Calculations on HfSiSe (space group P4/nmm) (on the lattice of HfSiS) with r2SCAN meta-GGA yield a density of states within about 0.2 eV of the Fermi energy of 0.128 states/eV per atom.
Calculations on a sheet of TaWS4 (+3.6% biaxial strain in its plane) with r2SCAN meta-GGA yield a WF of 6.08 eV.
With PET-OMat-S (machine-learned potential), we obtain for trigonal Pd3Co7 (space group P3m1, No. 156) an atomic volume of 12.4 A^3/atom.
Calculations on KScHf2O6 (space group Pmm2) with MACE-MPA-0 (machine-learned potential) (remark: without LO-TO splitting) yield a top zone-centre optical mode of 764 cm⁻¹.
Calculations on monoclinic ZnCu2MgO4 (space group Pm, No. 6) with vdW-DF (remark: doubtful: it includes the strain energy of another functional's geometry) yield a ΔEf of -1.34 eV/atom.
With vdW-DF-cx, we obtain for orthorhombic TiHfSr2O6 (space group Amm2, No. 38) (+0.75% biaxial strain in the (001) plane) an electron effective mass of 1.87 m₀.
With PBE+D3(BJ), we obtain for 1T-TiSe2 (space group P-3m1, No. 164) (-0.75% biaxial strain in the (0001) plane) (remark: without LO-TO splitting) a top zone-centre optical mode of 318 cm⁻¹.
Calculations on tetragonal ordered GaP0.5As0.5 (space group P-4m2, No. 115) (+0.5% biaxial strain in the (100) plane) with DFT (PBE) yield an atomic volume of 22.8 A^3/atom.
Calculations on cubic Pb2Lu2O7 (space group Fd-3m, No. 227) with DFT (PBEsol) yield a theoretical density of 10.07 g/cm³, a mean NN distance of 2.187 angstrom, a length of lattice vector a of 10.50 angstrom and an average distance from the Pb site to its 6 nearest neighbors of 2.154 angstrom.
Calculations on rhombohedral ordered GaP0.8As0.2 (space group R3m, No. 160) with GFN1-xTB (tight binding) yield an atomic volume of 22.8 A^3/atom.
With HSEsol, we obtain for orthorhombic ordered Sn0.75Si0.25O2 (space group Pmmm, No. 47) (+2% biaxial strain in the (010) plane) a theoretical Eg^dir of 2.061 eV.
With revPBE, we obtain for orthorhombic Fe3MoLi4P4 (space group Amm2, No. 38) (-3% biaxial strain in the (100) plane) a net spin moment of 0.24 Bohr magnetons per atom.
Calculations on tetragonal AlCo2Mo (space group P4/mmm, No. 123) with DFT (PBE) (remark: doubtful) yield a largest local spin magnetic moment μ_spin of 0.907 μ_B.
Experiment gives Mn3ZnN (Pm-3m) an ordered moment of 1 μB (cubic, for Mn, 4.2 K, Mn II site). Calculations on Mn3ZnN (space group Pm-3m) with DFT (PBE) yield a density of states within about 0.2 eV of the Fermi energy of 0.766 states/eV per atom, a DOS spin polarization near EF of -17.77 % and a largest local spin magnetic moment μ_spin of 1.313 μ_B.
With r2SCAN meta-GGA, we obtain for a two-dimensional structure of GeSb2Te4 (remark: doubtful) an ionization potential (IP) of 5.12 eV.
With r2SCAN meta-GGA, we obtain for rhombohedral Mg2Li2CO (space group R3m, No. 160) (remark: doubtful: it includes the strain energy of another functional's geometry) a ΔEf of -0.73 eV/atom.
Measurements on unstrained SiO2 (P42/mnm) find an optical gap of 8.75 eV (single crystal, 290 K, optical absorption threshold). With GLLB-SC, we obtain for orthorhombic tridymite (SiO2) (space group C2221, No. 20) (+2% biaxial strain in the (001) plane, other dimensions held) a theoretical Eg^dir of 9.972 eV.
Calculations on hexagonal HfSiC2 (space group P63mc, No. 186) with DFT (PBEsol) yield an electron effective mass of 0.51 m₀.
Calculations on hexagonal WP (space group P-6m2, No. 187) with DFT (PBE) (remark: without LO-TO splitting) yield a top zone-centre optical mode of 392 cm⁻¹.
Calculations on trigonal PbSi3Ge4 (space group P3m1, No. 156) (-4.5% biaxial strain in the (0001) plane, other dimensions held) with DFT (PBEsol) (remark: doubtful) yield an energy difference ΔE with respect to the unstrained lattice of 53.25 meV per atom.
With MACE-MPA-0 (machine-learned potential), we obtain for tetragonal In3As2Sb (space group I-4m2, No. 119) a ΔEf of -0.19 eV/atom.
Calculations on Pb2GeSiO8 (space group C2/m) (on the lattice of Sn2GeSiO8) with DFT-LDA yield an electron effective mass of 0.26 m₀.
With DFT (PBEsol), we obtain for tetragonal TiRb3F7 (space group P4/mbm, No. 127) a theoretical Eg^dir of 3.129 eV.
With DFT (PBEsol), we obtain for Mn2FePtNi4 (space group Pmm2) (+3% biaxial strain in the (010) plane) a maximum distance from Fe to its first-shell neighbors of 2.667 angstrom and a strain perpendicular to the (010) plane of -3.609 %.